ordered In0.75Al0.25N (space group Cm) (biaxial ε_∥ = +0.75%, (001) plane) was studied in DFT (r2SCAN), where its longest distance from N to its first shell of neighbours equals 2.226 Å and its strain normal to the (001) plane equals -0.689 %.

MgZn5O6 (space group Cm) (biaxial ε_∥ = -1.6%, (001) plane) was studied in DFT (LDA), where its calculated band gap equals 1.04 eV.

Within DFT (LDA), ordered Hf0.2Zr0.8N (space group R-3m) (biaxial ε_∥ = -1%, (0001) plane) is found to have a density of states within about 0.2 eV of the Fermi level of 0.339 states/eV per atom.

Within DFT-PBE, Zn3SeTe2 (space group P3m1) is found to have a volume of 27.5 Å³ per atom.

TaMoS2Te2 (space group P3m1) (at 3 GPa) was studied in PBE+D3(BJ), where its volume equals 20.1 Å³ per atom.

In3Al3N5P (space group P3m1) (biaxial ε_∥ = +0.8%, (0001) plane) was studied in DFT (r2SCAN), where its calculated band gap equals 0.00 eV.

Within revPBE, GdAg3B (space group Pm-3m) is found to have a net moment of 1.51 μB per atom.

When unstrained GaAs (F-43m) is measured, the highest zone-centre phonon is 269.1 cm⁻¹ (polycrystal, 295 K, micro-Raman). Within PET-OMAD-S (machine-learned potential), GaAs (uniaxially strained by -3% along [111]) (remark: without LO-TO splitting) is found to have a top optical phonon of 268 cm⁻¹.

CuPt7 (space group Fm-3m) was studied in MACE-MPA-0 (machine-learned potential), where its energy of formation equals -0.07 eV per atom.

ordered Si0.5Ge0.375Sn0.125 (space group P3m1) was studied in PET-MAD-S 1.6 (machine-learned potential), where its energy of formation equals 0.07 eV per atom.

Within DFT (r2SCAN), Ta3NbN4O4 (space group Cm) (-1% biaxial strain in the (100) plane) is found to have a longest distance from Nb to its first shell of neighbours of 2.250 Å and a strain normal to the (100) plane of 1.099 %.

WTi4C5 (space group R-3m) (uniaxially strained by +2.4% along [0001]) was studied in DFT-PBE, where its volume equals 10.4 Å³ per atom.

ordered Hf0.25Zr0.5Ti0.25N (space group Cccm) was studied in DFT (LDA), where its density of states within about 0.4 eV of the Fermi level equals 0.352 states/eV per atom.

A 2D slab of Bi2Te2Se was studied in DFT-PBEsol, where its lattice constant a equals 4.264 Å, its mean distance to the nearest neighbour equals 3.037 Å and its height between the outermost atoms equals 7.202 Å.

Within DFT-PBE, Li3Ag (space group Fm-3m) is found to have a density of states within about 0.2 eV of the Fermi level of 0.375 states/eV per atom, a mean Fermi velocity of 7.606 10⁵ m/s, a shear modulus (Hill average) of 7.77 GPa, a Young's modulus (Hill average) of 21.22 GPa, an elastic constant C11 of 27.83 GPa and an elastic constant C12 of 25.24 GPa.

Measurements on TiO2 (P21/c) find a volume of 8.68 Å³/atom (diffraction). baddeleyite-type TiO2 (space group P2_1/c) was studied in DFT-PBE, where its volume equals 10.0 Å³ per atom.